We ran r2SCAN+rVV10 on Sr5SnBr6 (C2/m) and found that its V/N is 38.3 A^3/atom.

When ordered CoSb0.5As2.5 (C2/m) is calculated with GGA-PBE, the V/N is 18.7 A^3/atom.

We ran HSEsol on MgInGaTe4 (I-4) and found that its V/N is 32.7 A^3/atom.

When LiMn6Ga2Ge4 (Amm2) is calculated with r²SCAN, the V/N is 15.1 A^3/atom.

When LiNdS2 (P4/nmm) is calculated with r²SCAN, the V/N is 23.6 A^3/atom.

When DyAl(BO3)2 (C2) is calculated with r2SCAN+rVV10, the V/N is 10.2 A^3/atom.

When LiLaSnP2 (R3m) is calculated with r²SCAN, the V/N is 26.0 A^3/atom.

When ZrSF (P4/nmm) is calculated with GGA-PBE, the V/N is 14.6 A^3/atom.

When NiICl (I4/m) is calculated with r2SCAN+rVV10, the V/N is 24.9 A^3/atom.

We ran r2SCAN+rVV10 on As2O3 (Fdd2) and found that its V/N is 17.6 A^3/atom. In the lab, As2O3 (P21/c) shows a volume of 16.34 Å³/atom (298 K, diffraction).

We ran r²SCAN on lead(II) oxide (PbO) (P4/nmm) and found that its V/N is 21.2 A^3/atom. When it is measured, the volume is 19.83 Å³/atom (295 K, diffraction).

When LiMn3O3F (Amm2) is calculated with r2SCAN+U, the V/N is 12.8 A^3/atom.